{"compound": "Cs5As3O10", "space_group": "C2/c", "method": "HSE06", "computed band gap [eV]": 5.40}
{"compound": "ordered MgSn₀.₅Ge₂.₅Se₆", "space_group": "P312", "method": "r²SCAN", "computed band gap [eV]": 0.51}
{"compound": "Ca₉As₂Se₆", "space_group": "Cmcm", "method": "HSE06", "computed band gap [eV]": 1.99}
{"compound": "Tl₄MoO₅", "space_group": "I-4", "system": "start: r²SCAN", "method": "GW (G0W0 from r2SCAN)", "computed band gap [eV]": 3.26}
{"compound": "Cs₃K₂Sr₂Ta₂O₈F₃", "space_group": "C2/m", "method": "PBE0", "computed band gap [eV]": 5.94}
{"compound": "ordered PtSn₀.₂₅Si₀.₇₅", "space_group": "P2₁", "method": "r²SCAN", "computed band gap [eV]": 0.00}
{"compound": "MgGa2N2", "space_group": "P63/mmc", "method": "HSE06", "computed band gap [eV]": 2.41}
{"compound": "NaAgGa₂O₄", "space_group": "P-3m1", "method": "HSE06", "computed band gap [eV]": 2.81}
{"compound": "orthorhombic lithium copper vanadate", "method": "HSE06", "computed band gap [eV]": 3.32, "measured": "optical gap = 2.15 eV (single crystal, along b, ellipsometry on cooling)"}
{"compound": "Cs₂WO₃", "space_group": "Immm", "method": "HSE06", "computed band gap [eV]": 0.00}
{"compound": "Ba₂TaAs₃", "space_group": "Pnma", "method": "HSE06", "computed band gap [eV]": 0.89}
{"compound": "CaMg₅MnO₈", "space_group": "Immm", "method": "HSE06", "computed band gap [eV]": 4.27}
{"compound": "B8 aluminum arsenide", "method": "HSE06", "computed band gap [eV]": 0.00, "measured": "AlAs (cubic, F-43m): band gap = 2.16 eV (indirect)"}
{"compound": "ordered Hf₀.₅Zr₀.₅NI₀.₅Br₀.₅", "space_group": "P2₁/m", "method": "HSE06", "computed band gap [eV]": 2.77}
{"compound": "TiGe₂O₄", "space_group": "P4₂/mbc", "method": "HSE06", "computed band gap [eV]": 1.59}
{"compound": "Ra2Pa2O7", "space_group": "Imma", "method": "r²SCAN", "computed band gap [eV]": 3.37}
{"compound": "La₂CdPdO₆", "space_group": "P2₁/c", "method": "HSE06", "computed band gap [eV]": 2.95}
{"compound": "Sr₃WN₄", "space_group": "Pmn2₁", "method": "r2SCAN+rVV10", "computed band gap [eV]": 2.43}
{"compound": "Y3Sc2Ga3O12", "space_group": "Ibca", "method": "r²SCAN", "computed band gap [eV]": 4.74}
{"compound": "CsTh2I5", "space_group": "P1", "method": "HSE06", "computed band gap [eV]": 0.00}
{"compound": "CsAl₂Ti₂F₁₅", "space_group": "C2", "method": "HSE06", "computed band gap [eV]": 7.16}
{"compound": "Sr₆Bi₃O", "space_group": "Fmm2", "method": "G0W0 with spin-orbit coupling", "computed band gap [eV]": 0.82}
{"compound": "RbBaZrNbO₆", "space_group": "R-3m", "method": "DD-RSH-CAM with spin-orbit coupling", "computed band gap [eV]": 4.71}
{"compound": "tetraindium triselenide (In₄Se₃)", "space_group": "Pnnm", "method": "DD-r2SCANH with spin-orbit coupling", "computed band gap [eV]": 0.68, "measured": "band gap = 0.65 eV"}